Compound  Symmetry  Case  Functional  Remark  Energy of formation [eV per atom]  expt.
HfTiO4  P-421m, tetragonal  -  DFT (PBE)  -  -3.27  HfTiO4 (orthorhombic alpha-PbO2 type, disordered, Pbcn): formation enthalpy -2034 kJ/mol (powder, 298 K, oxide-melt solution calorimetry with tabulated oxide enthalpies)
PbGeSi2O8  C2  -  MACE-MPA-0+D3(BJ) (machine-learned potential)  -  -2.10  -
Sn3Ge5  Pmm2, orthorhombic  -  r2SCAN meta-GGA  -  0.06  -
MnFe3  R-3m, rhombohedral  -  DFT (PBE)  doubtful: it includes the strain energy of another functional's geometry  0.09  -
In4NPAs2  P1, triclinic  P1 order with 58% unlike pairs  DFT (PBE)  doubtful: it relaxed to a cell whose proportions differ from the given one's by over 8%  -0.04  -
TaPF  Cmmm, orthorhombic  -  DFT (PBEsol)  -  -1.05  -
V3Cr3Ga2  Pmm2, orthorhombic  -  PET-OMat-S (machine-learned potential)  -  -0.11  -
Gd4NiAs  P4/mcc, tetragonal  -  PBE+U  -  -0.52  -
Ga6PAs5  P3m1, trigonal  -  DFT (PBEsol)  -  -0.32  -
Cd2SeTe  R-3m, rhombohedral  -  DFT (PBE)  -  -0.37  -
Nb2Zr2C3N  R-3m, rhombohedral  -  DFT (PBEsol)  -  -0.93  -
MgCdZn2Se4  Cm, monoclinic  -  SevenNet-0 (machine-learned potential)  -  -0.82  -
PbSi  I-4m2, tetragonal  -  r2SCAN meta-GGA  doubtful: it includes the strain energy of another functional's geometry  0.60  -
MoWS6  P4mm, tetragonal  -  DFT (PBE)  -  -0.10  -
P2Se  I41/amd, tetragonal  -  DFT (PBEsol)  -  0.19  -
cubic SrZrO3  Pm-3m  -  MACE-MPA-0 (machine-learned potential)  -  -3.35  SrZrO3 (Pnma): formation enthalpy -1767.3 kJ/mol (298 K)
Zn2SSe  Cm, monoclinic  -  DFT (PBEsol)  -  -0.73  -
V2RuCoSi2  R-3m  -  DFT-LDA  doubtful: it includes the strain energy of another functional's geometry  -0.14  -
RbCdCl3  P63mc, hexagonal  -  r2SCAN meta-GGA  -  -1.72  RbCdCl3 (Pnma): formation enthalpy -1.775 eV per atom (by solution calorimetry)
ScBN2  P-6m2, hexagonal  -  DFT-LDA  -  0.08  -
CoPtNi2  R-3m, rhombohedral  -  r2SCAN+rVV10  doubtful: it includes the strain energy of another functional's geometry  0.02  -
Pb2ZrNbO6  P4/mmm, tetragonal  -  AM05  doubtful: it includes the strain energy of another functional's geometry  -2.17  -
Mg2Si  Fm-3m  -  DFT (PBEsol)  -  -0.16  formation enthalpy -63.59 kJ/mol, or -0.2197 eV/atom (cubic)
GeSi3  R3, rhombohedral  -  r2SCAN+rVV10  doubtful: it includes the strain energy of another functional's geometry  0.03  -